Lattice constant a: theory against experiment

Be12Ta (I4/mmm): calculated: GGA-PBE 7.31 Å; GGA-PBEsol 7.299 Å; r²SCAN 7.302 Å | lab: 7.334 Å (ThMn12 type); 7.322 Å (ThMn12 type, X-ray diffraction)
Mg2Ga5 (I4/mmm): calculated: GGA-PBEsol 8.527 Å; r²SCAN 8.555 Å | lab: 8.627 Å (Mg2Ga5 type, tI28); 8.62 Å (Ga5Mg2 type)
LaNi5Sn (P63/mmc): calculated: GGA-PBE 4.942 Å | lab: 4.958 Å; 4.971 Å (CeNi5Sn type)
SrPd3O4 (Pm-3n): calculated: r²SCAN 5.852 Å | lab: 5.826 Å (NaxPt3O4 type, X-ray powder diffraction)
NaNiO6I (P312): calculated: r²SCAN 4.935 Å; HSE 4.914 Å | lab: 4.962 Å (trigonal, powder diffraction)
Sr2NiMoO6 (I4/m): calculated: r²SCAN 5.539 Å; GGA-PBEsol 5.488 Å; PBE+U 5.595 Å | lab: 5.547 Å (295 K, neutron powder diffraction); 5.549 Å (diffraction); 5.54 Å
NdO (Fm-3m): calculated: GGA-PBE 5.035 Å | lab: 4.994 Å (rock salt, phase prepared at high pressure)
YRu2Si2 (I4/mmm): calculated: GGA-PBEsol 4.137 Å; r²SCAN 4.167 Å | lab: 4.158 Å (ThCr2Si2-type body-centered tetragonal, quoted experimental structure)